PBE0 run on BN [No. 42], -1% uniaxial strain along [010] finished: calculated min. direct gap = 6.663 eV [experimental value: BN (hexagonal (h-BN), P63/mmc): smallest direct gap = 6.45 eV (film, doped, 300 K, photocurrent excitation spectroscopy)]
DFT (LDA) run on W2S3Se [No. 156], +2% uniaxial strain along [11-20] finished: calculated min. direct gap = 1.381 eV